First-principles data

GFN1-xTB (tight binding) run on L12 trinickel silicide, (001)-plane biaxial strain: +2%, cell clamped out of plane finished: energy relative to the unstrained cell = 5.715 meV/atom, mean in-plane stress, positive in tension = 2.453 GPa
WC run on monoclinic PdNi3Sn4 (Pm) finished: density of states within about 0.2 eV of the Fermi level = 0.292 states/eV per atom
DFT (PBEsol) run on monoclinic ordered NbAs0.25P0.75 (C2), (001)-plane biaxial strain: +2.4% finished: volume = 16.5 Å³ per atom
DFT (PBE) run on tetragonal ordered Mg0.5Cd0.5Te (P-4m2) finished: density = 4.604 g/cm³, mean distance to the nearest neighbour = 2.831 Å, lattice constant a = 4.650 Å, lattice constant c = 6.537 Å, shortest distance from Cd to another atom = 2.865 Å
DFT (r2SCAN) run on B1 sodium chloride, under 4 GPa finished: lattice constant a = 5.384 Å, density = 2.487 g/cm³, mean distance to the nearest neighbour = 2.692 Å, shortest distance from Na to its first shell of neighbours = 2.692 Å, longest distance from Na to its first shell of neighbours = 2.692 Å, change in volume = -10.44 %; vs measured: NaCl (Fm-3m) at ambient pressure: a = 5.64 Å (298 K); NaCl (rocksalt, Fm-3m) at ambient pressure: density = 2.2 g/cm³ (298 K)
PBE+U run on triclinic SnBiVO5 (P-1) finished: magnetic moment = 0.00 μB per atom
RPBE run on orthorhombic Zr2VPd3Si3 (Amm2) finished: magnetic moment = 0.10 μB per atom
PBE+D3(BJ) run on trigonal TiHf2S4Se2 (P-3m1) finished: formation energy = -1.46 eV per atom
DFT (PBE) run on trigonal Cd2AsCl (P3m1), (0001)-plane biaxial strain: +2.4% finished: energy relative to the unstrained cell = 7.679 meV/atom, mean in-plane stress, positive in tension = 1.681 GPa
revTPSS run on cubic PbHfO3 (Pm-3m) (remark: doubtful) finished: hole mass (harmonic mean over directions) = 0.462 m_e
SevenNet-0 (machine-learned potential) run on PdNi3 (Pmmm) finished: shear modulus (Hill average) = 52.10 GPa, Young's modulus (Hill average) = 144.0 GPa, Poisson's ratio (Hill average) = 0.382, longitudinal speed of sound in a polycrystal = 5.291 km/s, transverse speed of sound in a polycrystal = 2.314 km/s, elastic Debye temperature = 339.3 K
WC run on CeTe3, sheet, +2% biaxial strain in its plane (remark: doubtful) finished: density of states within about 0.2 eV of the Fermi level = 1.476 states/eV per atom, spin polarisation near the Fermi level = 78.77 %
r²SCAN+rVV10 run on tetragonal BaTi3O6 (P4/mmm) finished: density of states within about 0.2 eV of the Fermi level = 0.275 states/eV per atom, spin polarisation near the Fermi level = 57.12 %, largest spin moment on one atom = 1.615 μB
AM05 run on trigonal ordered CuIn0.5Ga0.5O2 (P-3m1) finished: theoretical smallest direct gap = 1.013 eV
CHGNet 0.3.0 (machine-learned potential) run on monoclinic WZrSi2O8 (Pm) finished: bulk modulus = 195 GPa
HSE03 run on orthorhombic ordered SrZr0.25Hf0.75O3 (Pmmm), under 2 GPa finished: theoretical smallest direct gap = 4.969 eV
hybrid DFT (HSE06) run on trigonal YbMg2SbBi (P3m1), uniaxially strained by -1.5% along [0001] (remark: 4f levels left out) finished: theoretical band gap = 1.05 eV
optB86b-vdW run on Ru2Al9 (P21/c), at 6 GPa finished: density of states within about 0.4 eV of the Fermi level = 0.371 states/eV per atom
MACE-MPA-0 (machine-learned potential) run on orthorhombic Al4Sb3Bi (Pmm2) finished: shear modulus (Hill average) = 22.61 GPa, Young's modulus (Hill average) = 59.25 GPa
DFT (PBEsol) run on trigonal ordered Mg0.25Zn0.75Se (P3m1) finished: elastic Debye temperature = 257.4 K
DFT (PBE) run on RuNiBr6, 2D sheet finished: ionization energy = 5.80 eV
PET-OMAD-S (machine-learned potential) run on HfSnO4 (Pmma) finished: volume = 20.2 Å³ per atom
DFT (r2SCAN) run on Zr2SiGeO8 (Imm2) finished: electron effective mass = 0.55 electron masses
DFT (r2SCAN) run on hexagonal ordered V5Sn1.5Si1.5 (P-62m), (10-10)-plane biaxial strain: -3.6%, cell clamped out of plane finished: mean distance to the nearest neighbour = 2.415 Å, shortest distance from Sn to its first shell of neighbours = 2.553 Å, longest distance from Sn to its first shell of neighbours = 2.862 Å